MS2 gives NiSc (Pm-3m) a ΔE_f of -0.42 eV/atom. Experimentally, it has a formation enthalpy of -89.4 kJ/mol (powder, direct synthesis calorimetry).
r²SCAN+D4 predicts that klockmannite copper(II) selenide (P6_3/mmc) has a ΔE_f of -0.17 eV/atom. Experimentally, it has a formation enthalpy of -39.5 kJ/mol (298 K).
r²SCAN gives VNa3B6O13 (P2_12_12_1) a ΔE_f of -2.55 eV/atom.
r²SCAN predicts that rock-salt potassium chloride has a ΔE_f of -2.24 eV/atom. In experiments on it, the formation enthalpy is -437 kJ/mol (298 K).
r²SCAN+D4 gives scheelite-type lithium gadolinium fluoride a ΔE_f of -4.02 eV/atom.
HSEsol predicts that bismuth zinc oxyborate (Bi2ZnB2O7) (Pba2) has a ΔE_f of -1.89 eV/atom.
r²SCAN+D4 gives Ni2Si (Pnma) a ΔE_f of -0.56 eV/atom. When it is measured, the formation enthalpy is -132 kJ/mol (anti-PbCl2 type, low-temperature form, 298 K).
r²SCANh predicts that 3C-SiC (F-43m) has a ΔE_f of -0.32 eV/atom. Experimentally, it has a formation enthalpy of -65.3 kJ/mol (cubic, beta, 298.15 K).
PBE gives ZnY2BaO5 (Pnma) a ΔE_f of -2.87 eV/atom.
optB88-vdW gives LaOs2 (P63/mmc) a ΔE_f of -0.13 eV/atom.
LDA gives T′-neodymium cuprate a ΔE_f of -2.86 eV/atom.
HSEsol predicts that TlSe-type thallium indium ditelluride has a ΔE_f of -0.44 eV/atom.
HSE06 predicts that beta-AgI (P63mc) has a ΔE_f of -0.42 eV/atom. Experimentally, it has a formation enthalpy of -62 kJ/mol (at 298 K, from a thermochemical table).
PBE0 predicts that NaBH4 (P42/nmc) has a ΔE_f of -0.35 eV/atom. As measured, NaBH4 (Fm-3m) has a formation enthalpy of -188.6 kJ/mol (298 K).
HSE06+D3 gives thallium arsenic selenide (Tl3AsSe3) (R3m) a ΔE_f of -0.33 eV/atom.
revTPSS gives C54-titanium disilicide a ΔE_f of -0.71 eV/atom. Experiment gives it a formation enthalpy of -170 kJ/mol (give or take 0.029, by high-temperature calorimetry).
r²SCAN+D3 gives full-Heusler SnMnPd2 a ΔE_f of -0.55 eV/atom.
HSE06 predicts that magnesium tetraboride (MgB4) (Pnma) has a ΔE_f of -0.15 eV/atom. As measured, it has a formation enthalpy of -71.93 kJ/mol (calorimetry).
optB88-vdW gives B19 PtTi a ΔE_f of -0.96 eV/atom.
r²SCAN+rVV10 predicts that cryolite (sodium hexafluoroaluminate) has a ΔE_f of -3.44 eV/atom. In the lab, it shows a formation enthalpy of -3297 kJ/mol (cryolite, monoclinic, 298 K).
OFR2 predicts that beta1-trinickel silicide has a ΔE_f of -0.45 eV/atom. When Ni3Si (Pm-3m) is measured, the formation enthalpy is -149 kJ/mol (298 K).
PET-MAD (a learned potential that was trained on r²SCAN), at its own relaxed structure and not DFT's gives barite (barium sulfate) a ΔE_f of -2.47 eV/atom. In experiments on it, the formation enthalpy is -1473.2 kJ/mol (298 K).
HSE06 gives Ni3Sn-type lanthanum trialuminide a ΔE_f of -0.53 eV/atom. When it is measured, the formation enthalpy is -176 kJ/mol (powder, direct calorimetry).
r²SCAN, corrected for spin-orbit coupling predicts that Pb3B3O10N (Pnma) has a ΔE_f of -1.68 eV/atom.